Sb2SeTe2, two-dimensional (2D) nanosheet, in-plane ε_xx = ε_yy = +2.4% by PBEsol -> average nearest-neighbor distance 2.958 Å, z_max − z_min of the atomic positions 7.050 Å, distance from tellurium to the closest atom in its first coordination shell 2.994 Å, longest Te–neighbour distance in the first coordination sphere 3.151 Å
MoPt2Si3 in Pmc21, no. 26, +2% equibiaxial strain in (001) by PBEsol -> unit cell dimension a 3.558 Å, lattice constant b 9.328 Å, c-axis length 5.400 Å, mass density 10.57 g/cm^3, average nearest-neighbor distance 2.448 Å, distance from molybdenum to the closest atom in its first coordination shell 2.546 Å; vs measured: MoPt2Si3 (Pmc21): a = 3.484, b = 9.151, c = 5.482 Å (293 K, diffraction, on the paper's own axes)
InGa7Se7S in P3m1 by SevenNet-0+D3(BJ) (machine-learned potential) (remark: without LO-TO splitting) -> top zone-centre optical mode 297 cm^-1
orthorhombic stannous fluoride, uniaxial strain ∥ [100]: +1% by HSE06@PBE -> calculated band gap 4.2 eV
Al2GeSiO7 in Cm, -0.5% biaxial strain in the (001) plane by PBE -> strain energy E_s 0.437 meV/atom, half-trace of the in-plane stress tensor (compression negative) -1.286 GPa
HfZrTi2Se8 in P3m1, no. 156, +1% equibiaxial strain in (0001) by r2SCAN+D3(BJ) -> mean atomic volume 24 Å3/atom
Sr2ZrSnO6 in I4/m, no. 87, in the unit cell of Ba2ZrSnO6 by PBE0@PBE -> calculated minimum vertical band gap 6.201 eV
PtCu3 in Pm-3m by PBEsol -> density of states N(E) averaged over approximately E_F ± 0.2 eV 0.458 states/eV per atom
Mn2P2O7 in C2/m, started as C2/m by LDA -> mean atomic volume 11 Å3/atom; vs measured: volume 11.45 Å³/atom (diffraction)
In2SeS in P-6m2, no. 187 by PBE+D3(BJ) -> elastic constant C13 13.67 GPa, elastic constant C33 37.66 GPa, elastic constant C44 11.51 GPa
TiMoCoAl in Pmmm, no. 47, +3% equibiaxial strain in (010) by PBE -> mean atomic volume 15 Å3/atom
InGa2P3 in I-4m2, -3.6% uniaxial strain along [100] by r2SCAN+D3(BJ) (remark: without LO-TO splitting) -> top zone-centre optical mode 381 cm^-1